tetragonal LiMnS$_2$ (lithium manganese sulfide) (P4/mmm) by r²SCAN → V/N 15.6 Å3/atom
tetragonal NaMnAs (sodium manganese arsenide) (P4/nmm) by r²SCAN → mass per unit volume 4.13 g/cc, E$_{compound}$ − E$_{competing}$ phases -173 meV atom⁻¹, cohesive energy 3.07 eV atom⁻¹ [measured: density = 4.09 g/cm³ (Cu2Sb type, measured density)]
LiBaBi (P-6m2) by r2SCAN+rVV10 → V/N 33.2 Å3/atom
rhombohedral BiNiO$_3$ (bismuth nickel oxide) (R3c) by r²SCAN → calculated E$_{gap}$ 0.58 eV [measured: BiNiO3 (triclinic distorted perovskite, P-1): band gap = 1.1 eV (powder, soft X-ray emission and absorption)]
trigonal Ti$_2$CBr$_2$ (P-3m1) by r2SCAN+rVV10 → minimum plasma energy over polarizations 0.25 eV, α$_{sol}$ (flat surface) 60 %, plasmonic quality factor −ε$_1$/ε$_2$ at 633 nm 0.00, reflectivity R(λ = 633 nm) 30 %, polarization contrast in reflectance at 633 nm 20 points
trigonal Pb$_3$Sb$_2$Se$_5$Br$_2$ (P-3m1) by derived from a calculation of effective masses (r2SCAN on HSE06+D3's structure, without spin-orbit coupling) → r²SCAN mean in-plane hole mass 0.53 m0
tetragonal CsInTe$_2$ (cesium indium telluride) (I-4m2) by r²SCAN → mass per unit volume 5.13 g/cc, E$_{compound}$ − E$_{competing}$ phases 53 meV atom⁻¹, cohesive energy 2.79 eV atom⁻¹
Tl2HgS2 (P21/c), temperature: 300 by Boltzmann equation in r2SCAN → κ$_l$,avg at T = 300 K (r²SCAN) 0.44 W/(m K), lowest principal lattice thermal conductivity at 300 K from the phonon Boltzmann equation with r2SCAN force constants 0.34 W/(m K), κ$_{ph}$ anisotropy ratio (max/min, 300 K, r2SCAN-BTE) 1.69, mean fractional phonon linewidth at T = 300 K from r²SCAN Boltzmann transport calculations 6.9 %, relative coherence contribution to the lattice thermal conductivity at 300 K (BTE, r2SCAN) 32 %